First-principles data

TiNbCN (space group I-4m2) by PBEsol -> energy of formation -1.21 eV per atom
Ti<sub>3</sub>Cr<sub>2</sub>N<sub>5</sub> (space group C2/m) by r²SCAN -> energy of formation -1.48 eV per atom
FeNi<sub>3</sub>B<sub>4</sub> (space group Amm2) by SevenNet-l3i5 (machine-learned potential) (remark: doubtful: it relaxed to a cell whose proportions differ from the given one's by over 8%) -> energy of formation -0.29 eV per atom
WMoS<sub>4</sub> (space group Pm) by optB88-vdW -> energy of formation -1.06 eV per atom
SnGeO<sub>4</sub> (space group P2/c) by r²SCAN (remark: doubtful: it includes the strain energy of another functional's geometry) -> energy of formation -1.86 eV per atom
K<sub>2</sub>SbNbO<sub>6</sub> (space group Fm-3m) by LDA -> energy of formation -2.41 eV per atom
Ba<sub>2</sub>SnPbS<sub>4</sub> (space group P2<sub>1</sub>) by PBEsol (remark: doubtful: it includes the strain energy of another functional's geometry) -> energy of formation -1.33 eV per atom
Mg<sub>4</sub>Ag<sub>3</sub>Au (space group Im-3m) by SevenNet-l3i5 (machine-learned potential) -> energy of formation -0.33 eV per atom
MgTi2O4 (space group Cmcm) by revPBE -> energy of formation -2.74 eV per atom
Sb<sub>4</sub>SSe<sub>3</sub>Te<sub>2</sub> (space group Cm) by r2SCAN+D3(BJ) -> energy of formation -0.24 eV per atom
beta-SbO2 (space group C2/c) by r²SCAN (remark: doubtful: it includes the strain energy of another functional's geometry) -> energy of formation -1.57 eV per atom [experiment: Sb2O4 (phase not stated): formation enthalpy = -908.12 kJ/mol (298 K)]
fluorite calcium difluoride by r²SCAN (remark: doubtful: it includes the strain energy of another functional's geometry) -> energy of formation -4.26 eV per atom [experiment: formation enthalpy = -1228 kJ/mol (fluorite, 298.15 K)]
fcc lanthanum(III) hydride by LDA (remark: doubtful: it includes the strain energy of another functional's geometry) -> energy of formation -0.75 eV per atom
Ge<sub>2</sub>Si (space group Imma) by PET-OMAD-S (machine-learned potential) -> energy of formation 0.01 eV per atom
orthorhombic dicadmium stannate by PBEsol -> energy of formation -1.40 eV per atom
argutite (germanium(IV) oxide) by LAK (remark: doubtful: it includes the strain energy of another functional's geometry) -> energy of formation -1.91 eV per atom [experiment: formation enthalpy = -580.1 kJ/mol (298.15 K)]